First-principles data

compound  symmetry  case  measured  theory  remark  result
BiCuSeO  #129  -  a = 3.921, c = 8.913 Å (298 K)  DFT (r2SCAN)  -  length of lattice vector a 3.921 Å; lattice parameter c 9.028 Å
RuNiSi$_4$(101)  #123  15.9 Å film  -  r2SCAN+rVV10  doubtful: the cells may differ in a second way, such as a distortion that only some of them made, so their differences needn't come from the stated change  γ$_{surf}$ 1.40 J m-2
B2NP  R3m  -  -  SevenNet-0 (machine-learned potential)  without LO-TO splitting  highest Γ-point phonon frequency 936 1/cm
GeSiO4  Cmmm  (010) surface, 12.3 Å film  -  HSE06@PBE  -  ionisation energy 9.13 eV
Cd3ZnS2Se2  R3m  neutral S vacancy (next to 3 Cd and 1 Zn), 32-atom cell, from the pure elements  -  SevenNet-0 (machine-learned potential)  -  formation energy 2.38 eV
beta-NaBH$_4$  #137  neutral Na vacancy, 24-atom cell  -  AM05  -  total spin moment per cell 1 μB; maximum local spin moment 0.188 μB
ordered Ge$_{0.5}$Si$_{2.5}$N$_4$  #82  neutral N vacancy (next to 1 Ge and 2 Si), 28-atom cell  -  HSE06@PBE  -  theoretical width of the largest electronic gap close to E$_F$ 1.733 eV; theoretical HOMO-LUMO gap 1.028 eV; total spin moment per cell 1 μB; maximum local spin moment 0.168 μB
NbSi$_2$C$_3$  #156  C-site P (next to 1 Nb and 3 Si), 1 in 12  -  DFT-PBEsol  -  density of states N(E) averaged over approximately E$_F$ ± 0.4 eV 0.320 states/eV per atom
Sr$_3$CrN$_3$  #176  Cr-site Fe, 1 in 4  -  DFT (r2SCAN)  -  ΔE$_{sub}$ 1.03 eV
ScAl$_2$N$_3$  #186  Sc-site Hg, 1 in 6  -  AM05  -  total spin moment per cell 1 μB; maximum local spin moment 0.237 μB
Hf$_3$Nb$_5$C$_2$N$_6$  #38  -  -  DFT (r2SCAN)  -  formation energy per atom -1.39 eV/atom
Pd(001)  -  9.7 Å film  -  DFT-PBEsol  -  average nearest-neighbor distance 2.724 Å; film thickness measured between the outermost atomic centers 7.686 Å; shortest interatomic contact 2.720 Å
ordered Ge$_{0.75}$Si$_{0.25}$(010)  #44  6.5 Å film, hydrogen-capped  -  HSE06@PBE  -  ionisation energy 4.80 eV
TeSe$_5$  #5  -  -  PET-OMat-S+D3(BJ) (machine-learned potential)  -  incompressibility 28 GPa
YScIn2N4  R-3m  neutral Sc-on-Y antisite, 32-atom cell  -  DFT-PBE  -  theoretical width of the largest electronic gap close to E$_F$ 1.680 eV; theoretical HOMO-LUMO gap 1.680 eV
VF2  P42/mnm  -  -  hybrid DFT (HSE06)  -  total magnetic moment per atom 1.00 Bohr magnetons per atom
MnFeCo  #42  -  -  DFT-PBEsol  doubtful  formation energy per atom 0.10 eV/atom
cubic diamond (C)  -  (111) surface plane, 18.6 Å film, hydrogen-capped  bulk C (diamond, Fd-3m): band gap = 5.33 eV (indirect)  DFT-PBEsol  doubtful  theoretical energy band gap 4.36 eV
HfSSe  #156  -  -  PBE+D3(BJ)  -  theoretical direct gap E$_g$,dir 1.531 eV
InVC2  R3m  P substituting for C (next to 1 In and 3 V), 7.14% P  -  revPBE  doubtful: the moment doesn't fit the electron count, so bands are partly filled on this k-mesh  total spin moment per cell 0.529 μB; maximum local spin moment 0.103 μB
alpha-CsHF2  I4/mcm  (100) surface, 6.1 Å film  -  HSE06@PBE  -  EA 0.98 eV
ordered Mg$_{0.8}$Zn$_{0.2}$O(110)  #87  18.9 Å film  -  rigid-ion Morse (force field)  -  γ$_{surf}$ 1.64 J m-2
ordered Mg$_{0.25}$Zn$_{0.75}$O  #38  -  -  DFT-PBEsol  -  volume per atom 11.8 Å3/atom
C49-TiSi$_2$  -  -  TiSi2 (Cmcm): a = 3.55, b = 13.49, c = 3.55 Å (film, X-ray diffraction, on the paper's own axes)  DFT-PBEsol  -  length of lattice vector a 3.518 Å; lattice constant b 13.35 Å; lattice parameter c 3.557 Å
Nb5VN3  Cm  (010) surface, 18.2 Å film  -  DFT-PBE  -  γ$_{surf}$ 2.68 J m-2
PbSnBi2  P3m1  -  -  SevenNet-l3i5 (machine-learned potential)  doubtful: it relaxed to a cell whose proportions differ from the given one's by over 8%  formation energy per atom 0.10 eV/atom
LiCuO$_2$  #12  -  -  r2SCAN+D3(BJ)-ATM  -  theoretical energy band gap 0.74 eV
TaWS2Se2  P-6m2  neutral Ta-on-W antisite, 24-atom cell, from the pure elements  -  DFT (LDA)  doubtful: it includes the strain energy of another functional's geometry  formation energy -1.06 eV
TiO$_2$  #227  Ti-site Yb, 25% Yb  -  DFT-PBE  -  total spin moment per cell 2 μB; maximum local spin moment 0.922 μB
Mg$_5$In(10$\bar{1}$0)  #189  14.4 Å film  -  DFT-PBE  -  γ$_{surf}$ 0.71 J m-2
theta-Al$_2$O$_3$  #12  neutral O vacancy (site 3 of 3), 30-atom cell, O-rich  -  MACE-MPA-0 (machine-learned potential)  -  formation energy 7.46 eV
CsCdBr$_3$(10$\bar{1}$0)  #194  6.6 Å film  -  DFT (LDA)  -  EA 2.89 eV